First-principles data

With HSE06, we obtain for tetragonal Zn3BeSe4 [No. 121] a calculated least direct gap of 2.91 eV, a calculated band gap with spin-orbit coupling of 2.77 eV, a density of 5.04 g/cm³ and an energy above competing phases of 13 meV/atom. With PBEsol, we obtain for tetragonal LaTh [No. 123] a phonon-limited resistivity at 300 K along the best direction of 37.67 μΩ cm, a ratio of the highest to the lowest resistivity by direction of 1.18, a phonon-limited resistivity at 77 K by Ziman's formula of 9.04 μΩ cm, a rise of the phonon-limited resistivity with temperature at 300 K of 0.339 % per K, a Drude lifetime of the electrons at 300 K of 3.2 fs and a plasma energy in PBEsol of 6.16 eV. With r2SCAN, we obtain for rocksalt BaTe [No. 225] a lattice thermal conductivity along a at 300 K by the Boltzmann equation in r2SCAN of 8.36 W/(m K), a lattice thermal conductivity along b at 300 K by the Boltzmann equation in r2SCAN of 8.36 W/(m K), a lattice thermal conductivity along c at 300 K by the Boltzmann equation in r2SCAN of 8.36 W/(m K), a free path beyond which half of the heat is carried at 300 K by the Boltzmann equation in r2SCAN of 38.3 nm, a mean lattice thermal conductivity with one isotope of each element at 300 K by the Boltzmann equation in r2SCAN of 8.58 W/(m K) and a share of the heat-carrying phonons' scattering that is by four-phonon collisions in r2SCAN at 300 K of 21.7 %. With r²SCAN+U, we obtain for inverse spinel NiFe2O4 [No. 74] a highest vibration at Γ, without the longitudinal shift of 701 cm⁻¹, a share of the strongest infrared line in the strength of all of 17 %, a strength of the strongest infrared line of 920 km/mol per formula unit, a strength per volume of all the infrared lines of 75.67 km/mol per Å³ and a frequency of the strongest infrared line of 543 cm⁻¹. Experimentally, NiFe2O4 (inverse spinel, Fd-3m) has a highest zone-centre phonon of 704 cm⁻¹ (single crystal, 300 K, polarized Raman spectroscopy). Calculations on Mg6Cu16Si7-type Hf6Ni16Ge7 with r2SCAN yield a density of 11.01 g/cm³, an energy above competing phases of -29 meV/atom, a cohesive energy of 5.42 eV/atom and a states at Fermi level of 0.52 per eV per atom. Calculations on the (101) surface plane of tetragonal Sc3AgO [No. 140] with r²SCAN+rVV10 yield a surface energy of 1.8 J/m2. With r²SCAN+U, we obtain for triclinic Cu3ZnV4O14 [No. 1] a free path beyond which half of the heat is carried at 300 K by the Boltzmann equation in r2SCAN+U of 3.8 nm and a share of the heat-carrying phonons' scattering that is by four-phonon collisions at 300 K by the Boltzmann equation in r2SCAN+U of 33.0 %. Calculations on rhombohedral ZnAlAsS [No. 160] with HSE06 yield a lattice thermal conductivity in its best direction at 300 K by the Boltzmann equation in HSE06 of 17.93 W/(m K). With r2SCAN, we obtain for the (11-1) surface of BeGeSbP [Cc] a surface energy of 0.8 J/m2. With r²SCAN+U, we obtain for monoclinic NiAsO3 [No. 14] a volume of 12 Å³/atom. With r²SCAN+rVV10, we obtain for TaSe2 [P-6m2] a contrast of the reflectance between polarisations at 633 nm of 12 points. With a fit to the RPA's screening (on r²SCAN's bands), we obtain for CsPbLaF6 [Imm2] an inverse range of the screening of 1.33 Å⁻¹. Calculations on the (101) surface plane of orthorhombic HfRhSi [No. 62] with r2SCAN yield a work function of 3.8 eV. Calculations on tetragonal AgZn2AlSe4 [No. 82] with r²SCAN+rVV10 yield a formation energy of -0.8 eV/atom. With the Boltzmann equation for a metal (r²SCAN, scaled by Ziman's formula, with PBEsol's spin-orbit correction), we obtain for cubic RbPt4Sn12 [No. 204] a phonon-limited resistivity at 77 K by Ziman's formula in r2SCAN, with any correction for spin-orbit coupling of 17.36 μΩ cm. With linear response in r²SCAN, we obtain for monoclinic Zr2Ti3Si4 [No. 14] an electron-phonon coupling λ of 0.263. Calculations on monoclinic Pr4GeSbTe2 [No. 10] with r²SCAN+rVV10 yield a formation energy of -1.5 eV/atom. Calculations on the (11-2) surface plane of α-CaAlF5 with r²SCAN+rVV10 yield an ionization potential of 8.8 eV. With r2SCAN, we obtain for the (11-1) surface plane of monoclinic SrRhCd [No. 14] a work function of 3.2 eV. With HSE06, we obtain for cubic Zn4B6O13 [No. 217] a share of the heat-carrying phonons' scattering that is by four-phonon collisions at 300 K by the Boltzmann equation in HSE06 of 3.3 %. With r2SCAN, we obtain for the (120) surface plane of orthorhombic ordered MgSn0.5Ge0.5N2 [No. 31] a surface energy of 1.7 J/m2. Calculations on the (30-31) surface plane of hexagonal LaGaBi2 [No. 191] with r2SCAN yield a surface energy of 0.7 J/m2. With r²SCAN+rVV10, we obtain for the (001) surface plane of orthorhombic BaMnSe2 [No. 62] a surface energy of 0.7 J/m2. Calculations on Ca2Rh3Si5 [C2/c] with r2SCAN yield a phonon-limited resistivity at 300 K along the best direction in r2SCAN of 75.15 μΩ cm. With Boltzmann equation in r²SCAN, we obtain for BaZnOTe [P3m1] (temperature: 300) a mean lattice thermal conductivity in r2SCAN at 300 K of 3.42 W/(m K), a lattice thermal conductivity in its worst direction at 300 K by the Boltzmann equation in r2SCAN of 2.42 W/(m K), a ratio of the best direction's lattice thermal conductivity to the worst's at 300 K by the Boltzmann equation in r2SCAN of 1.62, a mean width of the phonons, as a share of their frequency, at 300 K by the Boltzmann equation in r2SCAN of 2.30 % and a share of the lattice thermal conductivity that is tunnelling between modes at 300 K by the Boltzmann equation in r2SCAN of 2.33 %. With r²SCAN+rVV10, we obtain for trigonal InGeTe3 [No. 162] a lattice thermal conductivity in its best direction at 300 K by the Boltzmann equation in r2SCAN of 2.26 W/(m K). With r2SCAN, we obtain for orthorhombic La3Ni4As4 [No. 71] a magnetic moment of 0.0 μB/atom. Calculations on triclinic La4Bi2O9 [No. 1] with r²SCAN's bands fitted to HSE06's (with spin-orbit coupling) yield a band gap of the bands used, in HSE06 with spin-orbit coupling of 3.52 eV. With r2SCAN, we obtain for the (102) surface plane of tetragonal AgBiOSe [No. 129] a surface energy of 0.5 J/m2. With HSE06, we obtain for β-NaGaO2 a lattice thermal conductivity in its best direction at 300 K by the Boltzmann equation in HSE06 of 10.79 W/(m K). Calculations on orthorhombic Zr4InC2 [No. 63] with r²SCAN, quasi-harmonic to first order yield a mean linear thermal expansion at 300 K by r2SCAN of 6.9 10⁻⁶/K, a mean linear thermal expansion from 300 to 1000 K by r2SCAN of 7.62 10⁻⁶/K, a mean Grüneisen parameter at 300 K by r2SCAN of 1.47 and a thermal pressure coefficient at 300 K by r2SCAN of 3.05 MPa/K. With the RPA on the rivals' mixture (on r²SCAN's orbitals), we obtain for trigonal Mg5CdS6 [No. 157] an energy above the rivals' mixture by the RPA of 31 meV per atom.